Computed values

orthorhombic AlSi4C4N [Pmn21], (010) surface by r2SCAN -> surface energy 2.41 J m⁻²
rhombohedral zinc aluminate (ZnAl2O4) [R3m] by HSE06 -> E_f -2.75 eV per atom [lab value: ZnAl2O4 (Fd-3m): formation enthalpy = -2071 kJ/mol (298 K)]
monoclinic HfSrGe2O7 [C2] by r2SCAN+rVV10 -> bulk modulus K 118 GPa
Nb24As17S10 [Cm] by r2SCAN (remark: the magnetic order is undecided) -> net spin moment 0.04 μB/atom
monoclinic Bi3RhMg4Rb4 [C2/m] by r2SCAN -> bulk modulus K 19 GPa
monoclinic Mo6ScMg2BiO24 [P21] by HSE06 -> theoretical bandgap energy 2.71 eV
NASICON-type NaTi2As3O12 by r2SCAN -> net spin moment 0.00 μB/atom
rhombohedral La2O6 [R-3c] by r2SCAN -> crystal density 5.59 g/cm^3, energy relative to competing phases 110 meV/atom, E_coh per atom 5.37 eV per atom
1T-titanium ditelluride by r2SCAN+rVV10 -> crystal density 6.14 g/cm^3, energy relative to competing phases -35 meV/atom, E_coh per atom 4.14 eV per atom, DOS at the Fermi level 0.42 per eV per atom [lab value: density = 6.34 g/cm³ (hexagonal), cohesive energy = 3.84 eV per atom (heats of formation)]
monoclinic ordered Hg0.5Cd0.5Se0.4S0.6 [P2] by r2SCAN+rVV10 -> net spin moment 0.00 μB/atom
Ni2GeO4 [Fd-3m] by r2SCAN+U -> crystal density 6.03 g/cm^3, energy relative to competing phases -49 meV/atom
TaBO4 [I41/amd], interstitial Cu by r2SCAN, against HSE06's band edges -> donor ionization energy 0.57 eV, energy separation between the deepest defect level and the nearest band edge 2.07 eV
orthorhombic Pd3SrBaP3 [Immm] by r2SCAN -> net spin moment 0.00 μB/atom
orthorhombic BeLiB5As [Cmce] by HSE06 -> theoretical minimum direct band gap 3.21 eV
alpha-bismuth stannate [Cc], (11-2) surface by r2SCAN (remark: perhaps lowered by a distortion) -> surface energy 1.16 J m⁻²
Mo10Ru15Ir14Zn21 [C2/m], no spin by r2SCAN -> crystal density 12.90 g/cm^3, E_coh per atom 4.89 eV per atom, DOS at the Fermi level 0.521 per eV per atom
Nb8AsS [P4mm] by r2SCAN -> E_f -0.37 eV per atom
SrLaCuGaO5 [Cm] by r2SCAN -> mean atomic volume 13.5 Å³/atom
HgSn13Se26 [P-1] by r2SCAN+rVV10 -> shear modulus 19 GPa, elastic modulus 47 GPa
cubic terbium pyrogermanate (Tb2Ge2O7) [Fd-3m] by r2SCAN+rVV10 -> mean atomic volume 11.1 Å³/atom [lab value: Tb2Ge2O7 (P41212): volume = 13.32 Å³/atom (diffraction)]
Mg3BN3 [P63/mmc] by HSE06 -> E_f -0.90 eV per atom
orthorhombic In2BiSbS6 [Pmn21] by r2SCAN+rVV10 -> mean atomic volume 23.8 Å³/atom
orthorhombic GaCo2Dy6 [Immm], (100) surface by r2SCAN -> surface energy 1.11 J m⁻²
tetragonal Ga3BAs4 [I-42m], (102) surface by r2SCAN -> surface energy 0.76 J m⁻²
tetragonal OsMo2As7 [I4/mmm] by HSE06 -> theoretical minimum direct band gap 1.19 eV
trigonal Al3Cu2 [P-3m1] by r2SCAN -> net spin moment 0.00 μB/atom
monoclinic Na5SiP3 [P21/c] by r2SCAN -> mean atomic volume 20.9 Å³/atom
orthorhombic cadmium hafnate (CdHfO3) [Pnma] by HSE06 -> theoretical minimum direct band gap 4.05 eV
calcium-ferrite-type CaGa2O4 [Pnma], interstitial Ag by the study of a defect (r2SCAN, against HSE06's band edges) -> ΔHf of the defect at EF = E_VBM + Eg/2 in its most favorable growth limit 6.12 eV, formation energy of interstitial Ag at mid-gap, referenced to elemental Ag 6.12 eV
tetragonal TaBaN2 [P4/nmm] by r2SCAN -> mean atomic volume 17.2 Å³/atom
orthorhombic GaY4Te3 [Cmcm] by r2SCAN -> E_f -1.36 eV per atom
Hf3C2 [Fddd] by r2SCAN -> crystal density 12.45 g/cm^3, energy relative to competing phases -13 meV/atom, E_coh per atom 7.79 eV per atom, DOS at the Fermi level 0.27 per eV per atom